{"compound": "Zr3Si (211) surface", "space_group": "P42/n", "method": "r2SCAN", "vacuum work function [eV]": 3.97}
{"compound": "Ag2PbMgS4 (112) surface", "space_group": "I-4", "method": "r2SCAN+rVV10", "γ_surf [J/m^2]": 0.53}
{"compound": "BaZr4Tc2RuSn", "space_group": "P4/nmm", "method": "r2SCAN", "shear elastic modulus [GPa]": 36, "modulus of elasticity [GPa]": 90}
{"compound": "Ca2Sc2O5", "space_group": "Cmcm", "method": "r2SCAN", "self-trapped hole level depth [eV]": 1.79}
{"compound": "cubic double perovskite Ba2CaMoO6", "method": "r2SCAN", "remark": "with most of the surface rearranged", "mean surface energy of the equilibrium morphology [J/m^2]": 0.99, "particle flatness (Wulff model)": 1, "particle elongation (Gibbs–Wulff construction)": 1, "equilibrium morphology sphericity": 0.96, "E_form (5 nm NP) [eV/atom]": -2.834}
{"compound": "skippenite (Bi2TeSe2)", "space_group": "R-3m", "method": "r2SCAN", "cell volume per atom [Å^3/atom]": 32.2, "observed": "volume 29.43 Å³/atom (diffraction)"}
{"compound": "Cd2Zn2PSe2Br", "space_group": "P1", "method": "HSE06", "calculated Eg [eV]": 2.07}
{"compound": "antifluorite Rh2As", "method": "r2SCAN", "formation energy per atom [eV/atom]": -0.53}